Calculated properties

PdPtAgGa [I4/mmm, #139] by HISS -> wavenumber of the lowest-lying optical phonon at the Brillouin zone centre (negative if imaginary) 82.77 cm-1
CaCdSi [P4/nmm, #129] by BEEF-vdW -> calculated band gap 0.0 eV
NbOI2 [C2/m, #12] by rVV10 -> maximum zone-centre vibrational frequency of the computational cell 286.2 cm-1
InAlSe2 [R3m] by PET-OMAD-S (machine-learned potential) -> G_Hill 25.44 GPa, Hill-averaged Young's modulus 65.18 GPa, elastic stiffness constant C11 85.43 GPa, elastic stiffness constant C12 34.83 GPa, elastic stiffness constant C13 28.59 GPa, elastic stiffness constant C33 91.31 GPa
NaCd2InSe3S [Cm] by PET-MAD-S 1.6 (machine-learned potential) -> G_Hill 11.52 GPa, Hill-averaged Young's modulus 31.59 GPa, maximum zone-centre vibrational frequency of the computational cell 298.1 cm-1, alloy formation enthalpy from the I-42m parent compounds NaCd2InS4 and NaCd2InSe4 0.866 meV per atom, isotropic Poisson ratio (VRH) 0.371, polycrystalline longitudinal sound velocity 3.501 km s⁻¹
HfNbSe4 [P2/m, #10] by HSE06+D3(BJ) -> density of electronic states g(E) within roughly 0.4 eV on either side of the Fermi level 0.333 states/eV per atom
Mg2CdZn3S6 [P3m1, #156] by r²SCAN0 -> calculated smallest valence-to-conduction band gap at the same k-point 4.119 eV
TlInZnSiTe4 [I222], +1.5% uniaxial strain along [100], other dimensions held by HSE06 hybrid DFT -> calculated smallest valence-to-conduction band gap at the same k-point 0.664 eV, E_strain 1.301 meV per atom, uniaxial stress σ (positive in tension) 0.885 GPa
In6PAs4Sb [Pmm2, #25] by GFN1-xTB (tight binding) (remark: without LO-TO splitting) -> highest Γ-point phonon frequency 329 cm-1
CdIn4P4S [R3m, #160] by DFT-LDA -> me* 0.05 m0
Ge3Si2C [P3m1, #156], (11-20) biaxial strain, ε = +2.4% by DFT-LDA -> density of electronic states g(E) within roughly 0.2 eV on either side of the Fermi level 0.106 states/eV per atom, E_strain 13.15 meV per atom, ⟨σ∥⟩ (tension positive) 4.714 GPa
V6CN2 [P-31m, #162] by MS-PBEl -> ΔHf -0.8 eV/atom
ZnP2 [I4122, #98] by DFT (PBEsol) -> bulk modulus K 67 GPa [experimental value: ZnP2 (P43212): bulk modulus = 62.91 GPa (listed as experimental)]
CaTiIr [P4/nmm, #129] by PET-OMat-S (machine-learned potential) -> ΔHf -0.6 eV/atom
LiCaIrH6 [F-43m, #216] by DSH -> calculated smallest valence-to-conduction band gap at the same k-point 6.347 eV
K2AgRhH6 [P-3m1, #164] by DFT (PBEsol) -> average ε∞ 3.789, isotropically averaged refractive index n(λ → ∞) 1.946
Zn3SSe2 [I-4m2, #119], (001) biaxial strain, ε = +2.4% by Stillinger-Weber (force field) -> E_strain 7.523 meV per atom, ⟨σ∥⟩ (tension positive) 2.285 GPa
PtCoO2 delafossite by LAK -> density of electronic states g(E) within roughly 0.2 eV on either side of the Fermi level 0.112 states/eV per atom
CuAuSn [I4/mmm, #139], (001) biaxial strain, ε = +1% by PET-OMAD-S (machine-learned potential) -> V/N 18 Å3/atom
La2Ni3P4 [P-4m2, #115] by DFT (PBEsol) -> bulk modulus K 134 GPa
LaSeF [P-6m2, #187] by DFT (PBEsol) (remark: without LO-TO splitting) -> highest Γ-point phonon frequency 310 cm-1
Mg2STe [I-42d], at 1 GPa by HSE06 hybrid DFT -> calculated band gap 3.4 eV
KAuSe2 [P4/mbm] by HISS -> wavenumber of the lowest-lying optical phonon at the Brillouin zone centre (negative if imaginary) 15.54 cm-1
Pb2Bi2STe4 [R3m, #160] by r²SCAN+rVV10 -> ΔHf -0.4 eV/atom
LiSbS2 [Pnma, #62] by HSE06+D3(BJ) -> Debye temperature ΘD from the average sound velocity 245.6 K
MgC2 [P42/mnm, #136], (110) biaxial strain, ε = -0.8% by DFT (PBEsol) -> wavenumber of the lowest-lying optical phonon at the Brillouin zone centre (negative if imaginary) -114.0 cm-1, average ε∞ 4.334, isotropically averaged refractive index n(λ → ∞) 2.082
Al2SiGeTe6 [Cm, #8] by optB86b-vdW -> V/N 30 Å3/atom
Zr3S3Se2Te [P3m1, #156] by rVV10 -> V/N 25 Å3/atom
BaSn2N2 [R-3m, #166] by optB86b-vdW -> V/N 20 Å3/atom
LuSbI6 [C2, #5], (001) biaxial strain, ε = +1% by optB88-vdW -> calculated band gap 2.3 eV
ordered Zn0.25Cd0.75Te [Amm2, #38] by r2SCAN meta-GGA -> wavenumber of the lowest-lying optical phonon at the Brillouin zone centre (negative if imaginary) 29.12 cm-1, direction-averaged lattice contribution to the thermal conductivity at room temperature 4.487 W/(m·K), orientation-averaged phonon thermal conductivity at room temperature for isotopically pure material 4.559 W/(m·K)
KLiS [P4/nmm] by DFT (PBEsol) -> me* 0.34 m0